Computed values

1. rhombohedral Th2GeAs (space group R-3m): DFT-r2SCAN lowest principal value of ρe-ph at 300 K from the r2SCAN functional 18.83 uOhm cm, resistivity anisotropy ρ_max/ρ_min (r2SCAN) 1.1, electrical resistivity due to phonon scattering at 77 K, calculated with Ziman's formula and the r2SCAN functional 3.49 uOhm cm, temperature coefficient of resistivity (TCR) due to electron-phonon scattering at 300 K, calculated with r2SCAN 0.35 % per K, τ_Drude(300 K) 14.4 fs, r2SCAN plasma frequency 4.11 eV
2. orthorhombic Na2CO3 (space group Pmmn): DFT-HSE06 calculated min. direct gap 5.69 eV
3. cubic calcium silicide Ca2Si (space group Fm-3m), temperature: 300: DFT-r2SCAN largest principal value of the r2SCAN BTE lattice thermal conductivity tensor at 300 K 8.99 W/(m K), κL (avg., isotopically pure, 300 K, r2SCAN-BTE) 9.21 W/(m K), Γ_4ph/Γ_total of heat-carrying phonons at 300 K (r2SCAN, BTE) 5 %, phonon MFP at 50% of cumulative κL at 300 K from the Boltzmann transport equation with r2SCAN 38.6 nm
4. tetragonal CrSBr (space group I41md): r2SCAN+rVV10 hole effective mass in the heaviest direction 6.59 m_0, splitting between the top two valence bands at the VBM 0.14 eV, minimum interband spacing to the next-higher band over near-edge electron states 0.00 eV, smallest separation ΔE_min to the next band for near-edge hole states 0.00 eV
5. tetragonal TmOBr (space group P4/nmm), temperature: 300: Boltzmann equation in r2SCAN+rVV10 average κL at 300 K (BTE, r2SCAN) 6.61 W/(m K), lattice thermal conductivity along the least conductive direction at 300 K (BTE, r2SCAN) 0.86 W/(m K), κL,max/κL,min (r2SCAN+vdW, 300 K) 11.1, mean relative phonon linewidth at 300 K (dispersion-corrected r2SCAN) 1.5 %, proportion of κL due to wave-like phonon tunnelling at 300 K (Boltzmann equation, r2SCAN) 2 %
6. tetragonal cesium copper sulfide CsCu4S3 (space group P4/mmm): r2SCAN+rVV10 atomic volume 18.4 A^3/atom
7. orthorhombic lithium calcium arsenide LiCaAs (space group Pnma): DFT-r2SCAN electron density-of-states effective mass 1.38 m_0, electron effective mass in the lightest direction 0.37 m_0, m*e along the heaviest axis 1.29 m_0, splitting between the lowest and next conduction bands at the conduction band minimum 0.53 eV, hole DOS mass 0.51 m_0, effective hole mass mh* along the direction of smallest mass 0.24 m_0
8. Ca2TiO4 (space group Pbca): DFT-PBEsol (remark: without LO-TO splitting) highest phonon wavenumber at q = 0 (without LO–TO splitting) 792 cm-1
9. cubic ZrWRe2 intermetallic (space group Fm-3m): DFT-r2SCAN solar absorptivity of a planar surface 38 %, plasmonic quality factor −ε1/ε2 at 633 nm 0.13, power reflection coefficient at 633 nm 65 %, luminous transmittance in daylight (10 nm film) 14 %, polarised reflectance contrast ΔR at 633 nm 0 points, average interband ε2 from 800 to 2500 nm 45.0
10. trigonal indium gallium sulfide InGaS3 (space group P-3m1): optB86b-vdW calculated Eg 0.68 eV [experiment: InGaS3 (P61): band gap 2.73 eV (imaging spectroscopic ellipsometry)]
11. rhombohedral La4O5Cl2 (space group R-3m): DFT-r2SCAN optical permittivity ε_opt 3.82
12. orthorhombic Sc(CN2)F (space group Pmmm): DD-r2SCANH calculated Eg 5.32 eV
13. trigonal lithium copper magnesium telluride LiCuMgTe2 (space group P3m1): r2SCAN+rVV10 net magnetization 0.00 μB per atom
14. tetragonal HgCdGeSe4 (space group I-4): r2SCAN+rVV10 hole effective mass in the heaviest direction 0.72 m_0, splitting between the top two valence bands at the VBM 0.00 eV, minimum interband spacing to the next-higher band over near-edge electron states 1.92 eV, smallest separation ΔE_min to the next band for near-edge hole states 0.00 eV, m*_max (electrons and holes, all directions) 0.72 m_0
15. hexagonal ordered Hg0.75Cd0.25 (space group P63/mmc): r2SCAN+rVV10 hyperbolic bandwidth 0.00 eV, C* value in CIELAB colour space 4, CIE 1976 lightness (L*) 89, a* (redness/greenness) 2, b* -3, minimum plasma frequency over polarization directions 6.80 eV
16. tetragonal cesium silver chloride Cs5Ag2Cl4 (space group I4/mmm): vdW-DF3-opt2 formation energy from the elements -1.55 eV/atom